Calculated properties

When Fe3Al2Si3 (P-1) is measured, the band gap is 0.18 eV (polycrystal, Arrhenius plot of resistivity). DFT-r2SCAN predicts that Fe3Al2Si3 (P-4n2) has a calculated VBM–CBM gap of 0.45 eV. DFT-r2SCAN gives MgTi3N4 (Pm-3m) a calculated VBM–CBM gap of 0.00 eV. In experiments on CuCd2InSe4 (alloy, F-43m), the band gap is 1.05 eV. DFT-HSE06 predicts that CuCd2InSe4 (I-42m) has a calculated VBM–CBM gap of 1.04 eV. DFT-HSE06 gives Si10C9 (C222) a calculated VBM–CBM gap of 1.62 eV. DFT-r2SCAN predicts that BeSiP2 (I-42d) has a calculated VBM–CBM gap of 1.47 eV. r²SCAN+rVV10 gives WBSe3 (P-3m1) a calculated VBM–CBM gap of 1.21 eV. DFT-HSE06 gives Ir2Pt3P10 (Pc) a calculated VBM–CBM gap of 1.21 eV. DFT-HSE06 predicts that GaGe2SbTe6 (R3) has a calculated VBM–CBM gap of 0.73 eV.